Calculated properties

## W2Se3S (Cm)
GFN1-xTB (tight binding) results
theoretical bandgap energy: 1.41 eV

## ordered Hf0.5Zr0.5BrCl3 (P1, triclinic)
DFT-LDA results
remark: doubtful
conduction-band effective mass: 4.12 m_e

## Y2O3 (R-3c, rhombohedral), (0001) surface plane, 7.5 Å film
DFT (PBEsol) results
average nearest-neighbour interatomic distance: 2.145 Å
separation of the film's two opposite outermost atomic planes: 5.731 Å
shortest interatomic contact: 2.059 Å

## NiCuO4 (Imma, orthorhombic), tin-for-nickel substitution, 1 in 4
DFT (PBEsol) results
length of lattice vector a: 5.730 Å
b lattice parameter: 5.736 Å
c lattice constant: 8.146 Å
avg. dopant–NN distance (6 neighbors): 2.084 Å
ΔV/V (per-atom volumes): 5.044 %

## Cs2O (R-3m), (11-20) surface, 10.6 Å film
DFT (PBE) results
average nearest-neighbour interatomic distance: 2.720 Å
separation of the film's two opposite outermost atomic planes: 8.874 Å
shortest interatomic contact: 2.600 Å

## Ba3P4 (Fdd2, orthorhombic), (010) surface plane, 9.2 Å film
r2SCAN meta-GGA results
theoretical bandgap energy: 0.81 eV

## FeGa3 (P4_2/mnm, tetragonal), (001) surface plane, 16.2 Å film
DFT (PBEsol) results
average nearest-neighbour interatomic distance: 2.374 Å
separation of the film's two opposite outermost atomic planes: 16.09 Å
shortest interatomic contact: 2.305 Å

## PbAl2O4 (Ama2, orthorhombic), germanium-for-aluminum substitution, 1 in 12
WC results
remark: doubtful: it includes the strain energy of another functional's geometry
substitution energy: 5.36 eV

## rhombohedral Sb2Se3 (R-3m), sheet, 2 layers
r2SCAN+rVV10 results
electron affinity: 4.87 eV
measured: Sb2Se3 (Pnma): electron affinity 4.15 eV

## YAlN2 (R3m), (11-20) surface, 3.4 Å film
DFT (PBEsol) results
electron affinity: 1.99 eV

## Sc3InO6 (R3), neutral In vacancy, 40-atom cell
DFT (PBE) results
net μ_spin per cell: 2.998 μ_B
largest single-site spin moment (m_max): 0.453 μ_B

## hcp Cu, (0001) surface plane, 4.2 Å film
DFT (PBE) results
theoretical bandgap energy: 0.00 eV
measured: bulk Cu (Fm-3m): band gap 0 eV (a metal, no gap)

## Cu3Sn (P63/mmc), neutral Sn vacancy, 24-atom cell
r2SCAN meta-GGA results
mean radial displacement of the defect's first coordination shell (positive outward): -0.083 Å
max. displacement of host atoms: 0.161 Å

## MgSiO3 (C2/m, monoclinic), (100) surface plane, 15.5 Å film
DFT (PBEsol) results
E_surf: 1.12 J m-2

## TiTaRu2 (P4/mmm), Nb substituting for Ti, 1 in 8
SevenNet-l3i5 (machine-learned potential) results
substitution energy: 1.43 eV

## TiBi2AlO6 (R-3, rhombohedral), (11-20) surface plane, 11.1 Å film
DFT-LDA results
ionisation energy: 5.04 eV